Simulation summary

Calculations on Ti in Fm-3m with DFT-LDA yield a cell volume per atom of 16.0 Å^3/atom. As measured, Ti (P63/mmc) has a volume of 17.66 Å³/atom (diffraction). Calculations on the tungsten molybdenum nitride WMo3N4 in C2/m (-2.4% equibiaxial strain in (100)) with r²SCAN yield a cell volume per atom of 9.7 Å^3/atom. Calculations on the hafnium titanium aluminum carbide Hf3TiAl2C2 in P3m1 (+1.5% equibiaxial strain in (10-10)) with r²SCAN yield a cell volume per atom of 16.2 Å^3/atom. Calculations on the magnesium cobalt phosphide MgCo6P4 in P-6m2 with GGA-PBEsol yield a cell volume per atom of 11.0 Å^3/atom. Measurements on it find a volume of 11.62 Å³/atom (diffraction). With GGA-PBEsol, we obtain for rutile GeO2 a cell volume per atom of 9.4 Å^3/atom. Measurements on it find a volume of 9.26 Å³/atom (diffraction). With SevenNet-l3i5 (machine-learned potential), we obtain for the lithium iron tin germanide LiFe6SnGe3 in R3m (-0.8% equibiaxial strain in (0001)) a cell volume per atom of 13.6 Å^3/atom. Calculations on NbVN2 in P-62m with PET-OMAD-S (machine-learned potential) yield a cell volume per atom of 9.6 Å^3/atom. Calculations on the cadmium vanadium oxide CdVO3 in Cmcm with r²SCAN yield a cell volume per atom of 16.3 Å^3/atom. As measured, CdVO3 (Pnma) has a volume of 13.39 Å³/atom (diffraction). With Stillinger-Weber (force field), we obtain for the cadmium zinc selenide CdZn4Se5 in I-4m2 (-3% [001] uniaxial strain) a cell volume per atom of 23.4 Å^3/atom. Calculations on the lead oxide Pb6O in P-31c with GGA-PBE yield a cell volume per atom of 29.0 Å^3/atom. With SevenNet-0 (machine-learned potential), we obtain for K5NI2 in P4/mmm a cell volume per atom of 38.8 Å^3/atom. With SevenNet-0 (machine-learned potential), we obtain for the barium gadolinium silicide BaGdSi4 in Immm (+2% equibiaxial strain in (010)) a cell volume per atom of 22.9 Å^3/atom.